Crystal; Symmetry; Case; Method; Remark; Result; experiment
trigonal Cs2V2Sb2O7; P-3m1; -; r2SCAN; -; largest spin moment on one atom 1.740 μB; -
Ca3CrO4F; I4/mcm; -; PBE+U; -; largest spin moment on one atom 2.800 μB; -
monoclinic LiCrO2 (lithium chromium oxide); C2/m; -; PBEsol; -; largest spin moment on one atom 2.232 μB; LiCrO2 (R-3m): ordered moment = 2.68 μB (for Cr, neutron diffraction)
hexagonal CsMnI3 (cesium manganese iodide); P63/mmc; -2.4% (0001) biaxial strain; r2SCAN; -; "largest spin moment on one atom 4.452 μB; energy relative to the unstrained cell 5.253 meV/atom; mean in-plane stress, positive in tension -0.894 GPa"; unstrained CsMnI3 (P63/mmc): ordered moment = 3.7 μB (for Mn, at a low temperature, by neutron scattering)
TiHf2NbO8; Pmmm; +2.4% biaxial strain in the (100) plane; LDA; doubtful: the smearing may have much effect on the result; largest spin moment on one atom 0.000 μB; -
hexagonal strontium iron tungsten oxide (Sr3Fe2WO9); P63/mmc; -; PBE+U; -; largest spin moment on one atom 4.260 μB; -
MoVS2Te2; P3m1; -; HSE06; -; largest spin moment on one atom 1.049 μB; -
orthorhombic EuPbSiO4; P212121; -; PBE+U; -; largest spin moment on one atom 6.730 μB; -
tetragonal barium manganese antimonide (BaMnSb2); I4/mmm; under uniaxial strain of +0.75% in the [110] direction; PBE; -; "largest spin moment on one atom 3.776 μB; energy relative to the unstrained cell 0.402 meV/atom; uniaxial stress, positive in tension 0.518 GPa"; BaMnSb2 (I4/mmm): ordered moment = 3.95 μB (for Mn, at 4 K, by neutron diffraction, on a single crystal)
rhombohedral strontium cerium hydride (SrCeH6); R-3m; under +1.12% shear between [0001] and [1-100]; PBEsol; -; "largest spin moment on one atom 0.147 μB; energy relative to the unstrained cell 0.152 meV/atom; shear stress 0.442 GPa"; -
monoclinic CuCrO2 (cuprous chromite); C2/m; -0.5% (001) biaxial strain; PW91; -; largest spin moment on one atom 2.675 μB; unstrained CuCrO2 (R-3m): ordered moment = 2.8 μB (single crystal, for Cr, 5 K, neutron diffraction)
Ba2CrVO6; Fm-3m; -; r2SCAN; -; largest spin moment on one atom 2.720 μB; -
MnBi2Te4; -; sheet, +1.6% biaxial strain in its plane; PBEsol; -; "largest spin moment on one atom 4.069 μB; energy relative to the unstrained cell 2.966 meV/atom; mean in-plane stress, positive in tension 1.461 N/m"; -
trigonal strontium nickel vanadium oxide (Sr3NiV2O9); P-3m1; -; r2SCAN; -; largest spin moment on one atom 1.660 μB; -
hexagonal barium ruthenium manganese oxide (Ba3Ru2MnO9); P63/mmc; -; r2SCAN; -; largest spin moment on one atom 4.330 μB; -
Co2ZrWO8; Amm2; -; r2SCAN+rVV10; not the ground state; largest spin moment on one atom 2.789 μB; -
CrTiCN; P4/mmm; -3% uniaxial strain along [100], other dimensions held; LDA; "not the ground state; doubtful"; "largest spin moment on one atom 0.918 μB; uniaxial stress, positive in tension -13.41 GPa"; -
monoclinic niobium chromium arsenide (Nb6CrAs4); C2/m; -; PBE; -; largest spin moment on one atom 2.550 μB; -
rhombohedral lithium magnesium manganese oxide (Li2MgMn3O8); R-3m; -; LDA; -; largest spin moment on one atom 2.725 μB; Li2MgMn3O8 (cation-ordered cubic spinel, P4332): ordered moment = 3 μB (powder, for Mn, 1.8 K, SQUID magnetisation isotherm up to 7 T)
trigonal copper cadmium tin oxide (Cu2CdSnO4); P-3m1; +1.5% biaxial strain parallel to (0001), zero out-of-plane strain; HSE06; -; largest spin moment on one atom 0.225 μB; -
hexagonal rubidium manganese zinc fluoride (Rb3Mn2ZnF9); P63/mmc; -; PBE+U; -; largest spin moment on one atom 4.660 μB; -
bismuth vanadium bromide (BiVBr6); -; two-dimensional structure, +1% uniaxial strain along the shortest lattice vector; HSE06; -; largest spin moment on one atom 1.925 μB; -
VTe2 (vanadium ditelluride); -; two-dimensional structure, constrained to the MoTe2 lattice; PBEsol; -; largest spin moment on one atom 0.873 μB; -
NdS; Fm-3m; -; HSE06; -; largest spin moment on one atom 3.088 μB; -